DFT results

* HfSiC2 (P6_3mc, no. 186), ε_biax = +1% in the (10-10) plane: HSE06@PBE theoretical band gap 1.71 eV
* Sr2TiSnO6 (P4/mmm, no. 123), at 2 GPa: vdW-DF-C09 electron effective mass 0.64 electron masses
* Hf3ZrO8 (Pmm2), +0.75% biaxial strain in the (100) plane: PBEsol (remark: doubtful) hole mass (harmonic mean over directions) 1.181 m_e
* PbCdGeS4 (I-4): PBEsol lattice constant a 6.554 Å, lattice constant c 8.858 Å, density 4.543 g/cm³, mean distance to the nearest neighbour 2.358 Å, shortest distance from Cd to its first shell of neighbours 2.517 Å, longest distance from Cd to its first shell of neighbours 2.517 Å
* Sb4GaVS10 (Cm, no. 8): PBE mean distance from the S site to its first shell of neighbours 2.452 Å
* baria (P4/nmm, no. 129): PET-MAD-S 1.6+D3(BJ) (machine-learned potential) volume 19.8 Å³ per atom
* D03 Mg3La: vdW-DF-cx volume 26.1 Å³ per atom; vs lab value: volume 26.16 Å³/atom (diffraction)
* ordered In0.5Al0.5N (Cm, no. 8): LDA volume 12.5 Å³ per atom
* GaSe, sheet, +0.5% uniaxial strain along a shortest lattice vector: PW91 electron affinity 4.11 eV
* AlTa3Co8 (P3m1): MACE-MPA-0 (machine-learned potential) formation energy -0.24 eV per atom
* NiSBr (Pmmn, no. 59): vdW-DF density of states within about 0.2 eV of the Fermi level 0.649 states/eV per atom, shear modulus (Hill average) 15.35 GPa, Young's modulus (Hill average) 38.80 GPa
* Cd3SeTe2 (P-3m1, no. 164): PBEsol formation energy -0.32 eV per atom
* Mg2Sb (Fm-3m, no. 225): PET-OMAD-S (machine-learned potential) lowest optical phonon at the zone centre (negative if imaginary) 167.6 cm⁻¹
* ordered GaP0.25As0.75 (P-43m, no. 215): rSCAN theoretical band gap 1.22 eV; vs lab value: GaP0.25As0.75 (alloy, F-43m): band gap 1.72 eV (film, photoluminescence)
* AgGa4 (Ccce, no. 68): PBEsol density 7.018 g/cm³, mean distance to the nearest neighbour 2.627 Å, lattice constant a 5.456 Å, lattice constant b 11.96 Å, lattice constant c 5.609 Å, mean distance from the Ag site to its 8 nearest neighbours 2.683 Å
* ZrW3Si4 (Pmm2): PBE (remark: doubtful: it includes the strain energy of another functional's geometry) formation energy -0.12 eV per atom